DFT results

HSE06@PBE predicts that InGaPAs (space group Pm) has a computed E_gap of 1.19 eV.
PBE+D3 predicts that aluminum oxide (space group R3m) (remark: doubtful) has a computed E_gap of 4.11 eV. In the lab, Al2O3 (phase not stated) shows a band gap of 8.8 eV (direct).
DFT-PBEsol gives In3AsSb2 (space group I4/mmm) (-4.5% biaxial strain parallel to (001), zero out-of-plane strain) a computed E_gap of 0.00 eV.
DFT-r2SCAN gives Ti4VN5 (space group R-3m) a computed E_gap of 0.00 eV.
DFT-HSE06 gives Ag2ClBr (space group P3m1) a computed E_gap of 2.47 eV.
DFT (LDA) gives Li3SrAlTe4 (space group P-43m) (biaxially strained by +1% in the (001) plane) a computed E_gap of 1.43 eV.
HSE06@PBE predicts that GeSi3O8 (space group Pmmm) (biaxially strained by +1.6% in the (001) plane) has a computed E_gap of 5.54 eV.
DFT-PBE gives stannic oxide (space group P42/nmc) (at p = 2 GPa) a computed E_gap of 0.80 eV. Experiment gives SnO2 (tetragonal, P42/mnm) at ambient pressure a band gap of 3.54 eV (300 K).
DFT-PBEsol predicts that HfWO5 (space group Pmn21) (biaxially strained by +1% in the (010) plane) (remark: doubtful) has a computed E_gap of 0.71 eV.
DFT (LDA) gives ScPb2NbO6 (space group Pmm2) a computed E_gap of 2.27 eV. Experiment gives ScPb2NbO6 (alloy, Pm-3m) a band gap of 3.2 eV (optical absorption edge).
HSE06@PBE predicts that Ba2ZrSnO6 (space group Fm-3m) (at 2 GPa) has a computed E_gap of 6.22 eV. As measured, BaZr0.5Sn0.5O3 (alloy, Pm-3m) at ambient pressure has a band gap of 4.2 eV (UV-vis diffuse reflectance at room temperature).
DFT-PBEsol predicts that nickel monosilicide (space group Pmmn) (at p = 12 GPa) has a computed E_gap of 0.00 eV. In the lab, NiSi (Pnma) at ambient pressure shows a band gap of 0 eV (a metal, no gap).
LAK predicts that SnPbO2 (space group P4/nmm) has a computed E_gap of 0.83 eV.
DFT-r2SCAN predicts that Ti3W3Ir2 (space group Pmm2) (+2.4% biaxial strain in the (001) plane) has a computed E_gap of 0.00 eV.
DFT-PBE gives AgPt (space group P-6m2) a computed E_gap of 0.00 eV.
DFT-r2SCAN gives K2PtC2 (space group P-3m1) a computed E_gap of 1.04 eV.